Calculated properties

| compound | symmetry | case | method | remark | highest phonon wavenumber at q = 0 (without LO–TO splitting) [1/cm] | experiment |
|---|---|---|---|---|---|---|
| bismuth ruthenium aluminum oxide (Bi2RuAlO6) | No. 123 | - | MACE-MPA-0 (machine-learned potential) | without LO-TO splitting | 674 | - |
| tausonite (SrTiO3) | - | (001) plane strained biaxially by +1% | PBEsol | without LO-TO splitting | 534 | unstrained SrTiO3 (cubic perovskite, Pm-3m): highest zone-centre phonon 546 cm⁻¹ (earlier experimental reports) |
| hafnium zirconium sulfide (Hf2Zr3S10) | - | 2D sheet, in-plane strain: +2.4%, biaxial | PBE | without LO-TO splitting | 318 | - |
| In2GaNAs2 | P3m1 | - | MACE-MPA-0 (machine-learned potential) | without LO-TO splitting | 486 | - |
| CdZnO2 | R3m | - | LDA | without LO-TO splitting | 563 | - |
| Ba3RhNbO7 | I4mm | - | MACE-MPA-0 (machine-learned potential) | without LO-TO splitting | 618 | - |
| ScGaSb2 | P3m1 | - | LDA | without LO-TO splitting | 237 | - |
| copper tin antimonide (CuSn8Sb) | No. 21 | - | MACE-MPA-0 (machine-learned potential) | without LO-TO splitting | 135 | - |
| Ca2TiSnO6 | Pmm2 | - | PBE | without LO-TO splitting | 755 | - |
| rock-salt TiN | Fm-3m | +1.5% biaxial strain in the (001) plane, other dimensions held | PET-OMAD-S (machine-learned potential) | without LO-TO splitting | 532 | - |
| W2Mo2S5Se3 | No. 156 | (0001) plane strained biaxially by +1.2% | r2SCAN+D3(BJ) | without LO-TO splitting | 444 | - |
| LiMgPtSn intermetallic | No. 216 | - | PET-MAD-S 1.6 (machine-learned potential) | without LO-TO splitting | 347 | - |
| half-Heusler YPtBi | - | [001] axis strained uniaxially by -0.8% | PW91 | without LO-TO splitting | 157 | - |
| hcp Ti | - | (0001) plane strained biaxially by +0.8% | PBEsol | without LO-TO splitting | 201 | - |
| silver scandium oxide (AgScO2) | No. 156 | - | MACE-MPA-0 (machine-learned potential) | without LO-TO splitting | 662 | - |
| TiAl2 intermetallic | No. 65 | - | PET-OMAD-S (machine-learned potential) | without LO-TO splitting | 346 | - |
| C11b Cr2Al | I4/mmm | +2% uniaxial strain along [110], other dimensions held | PBEsol | without LO-TO splitting | 388 | - |
| GeSb2SeTe3 | No. 44 | - | PET-OMat-S (machine-learned potential) | without LO-TO splitting | 210 | - |
| La2Ag2ZnSn intermetallic | No. 7 | - | PET-OMat-S (machine-learned potential) | without LO-TO splitting | 180 | - |
| Co2PdNi3 intermetallic | No. 156 | - | PET-OMat-S (machine-learned potential) | without LO-TO splitting | 286 | - |
| aluminum cobalt phosphide (AlCo6P4) | No. 187 | - | PET-OMat-S (machine-learned potential) | without LO-TO splitting | 470 | - |
| beta-NaS | P63/mmc | at 2 GPa | PBE | without LO-TO splitting | 440 | NaS (P63/mmc) at ambient pressure: highest zone-centre phonon 450 cm⁻¹ (powder, Raman) |
| Sb2SeTe2 | - | 2D sheet | SevenNet-l3i5 (machine-learned potential) | without LO-TO splitting | 174 | - |
| zirconium carbide (Zr3C) | No. 182 | - | LDA | without LO-TO splitting | 553 | - |
| AsSbSeTe2 | R3m | - | PET-MAD-S 1.6+D3(BJ) (machine-learned potential) | without LO-TO splitting | 205 | - |
| CdZnTe2 | R3m | -2.25% biaxial strain in the (0001) plane, other dimensions held | LDA | without LO-TO splitting | 194 | - |
| TiSiO4 | No. 65 | - | r2SCAN+D3(BJ) | without LO-TO splitting | 884 | - |
| lithium magnesium fluoride (LiMgF3) | No. 221 | - | LDA | without LO-TO splitting | 734 | - |
| H2ZnO2 | - | 2D sheet, in-plane strain: +2%, biaxial | PBEsol | without LO-TO splitting | 3773 | - |
| aluminum arsenide (AlAs) | - | (001) plane strained biaxially by -3% | PBE | without LO-TO splitting | 363 | unstrained AlAs (zinc blende, F-43m): highest zone-centre phonon 363 cm⁻¹ (Raman) |
| iridium molybdenum oxide (IrMoO5) | No. 38 | - | PET-OMat-S (machine-learned potential) | without LO-TO splitting | 830 | - |
| Cd6S3Se2Te | No. 156 | - | SevenNet-l3i5 (machine-learned potential) | without LO-TO splitting | 261 | - |